Simulation summary

tetragonal CoGaNi2 in P4/mmm, no. 123, -3% uniaxial strain along [001], other dimensions held by WC => density of states within about 0.2 eV of the Fermi level 1.194 states/eV per atom, mean Fermi velocity 1.910 10⁵ m/s, spin polarisation near the Fermi level -72.49 %, largest spin moment on one atom 1.313 μB
trigonal S5SeV3 in P3m1, no. 156, on the lattice of Mo3S5Se by rVV10 => lowest optical phonon at the zone centre (negative if imaginary) 19.53 cm⁻¹
orthorhombic Ge6PdPtSr2 in Amm2, no. 38 by DFT (PBEsol) => lattice constant a 6.308 Å, lattice constant b 6.351 Å, lattice constant c 10.11 Å, density 7.486 g/cm³, mean distance to the nearest neighbour 2.645 Å
Cd3Zn4Se7 in R3m, -2% biaxial strain in the (0001) plane by MACE-MPA-0+D3(BJ) (machine-learned potential) => lowest optical phonon at the zone centre (negative if imaginary) 15.85 cm⁻¹
trigonal HgS6Te2Zn7 in P3m1, no. 156, +1% biaxial strain in the (0001) plane by DFT (PBEsol) (remark: doubtful: the gap is so narrow that the bands may be crossed or inverted) => theoretical smallest direct gap 0.059 eV
monoclinic nickel tungstate, +1.5% biaxial strain in the (010) plane, other dimensions held by HSE06 hybrid DFT (remark: not the ground state) => mean distance to the nearest neighbour 1.880 Å, shortest distance from Ni to its first shell of neighbours 2.089 Å, longest distance from Ni to its first shell of neighbours 2.114 Å
hexagonal Ru2Ti in P-6m2, no. 187 by vdW-DF3-opt2 => theoretical band gap 0.00 eV
hexagonal zinc selenide in P63mc, no. 186, on the lattice of ZnS by DD-r2SCANH => theoretical smallest direct gap 3.586 eV [observed: unstrained ZnSe (F-43m): band gap = 2.8 eV (0 K)]
monoclinic Pb3SSeSnTe2 in Pm, no. 6 by DFT (PBEsol) => formation energy -0.42 eV per atom
trigonal CGeO6Sn in P312, no. 149 by GW (G0W0@PBEsol) => theoretical smallest direct gap 2.883 eV
orthorhombic I2O4Sr in Ccce, no. 68 by HSE06+D3 => volume 19.6 Å³ per atom
YAlCl6 in C2 by optB88-vdW => formation energy -2.19 eV per atom
Pb5ZnSe6 in C2/m by DFT (PBEsol) (remark: doubtful) => mean electron effective mass 0.16 electron masses
cubic potassium tantalate, +1.2% shear strain between [001] and [110] by HSE06 hybrid DFT => lowest optical phonon at the zone centre (negative if imaginary) -42.14 cm⁻¹
cubic Ni2ScZr in Fm-3m, no. 225 by DFT (PBEsol) => bulk modulus 135 GPa
rock salt indium phosphide in Fm-3m, no. 225, +1% biaxial strain in the (110) plane by DFT (PBEsol) => volume 20.6 Å³ per atom [observed: unstrained InP (F-43m): volume = 25.27 Å³/atom (diffraction)]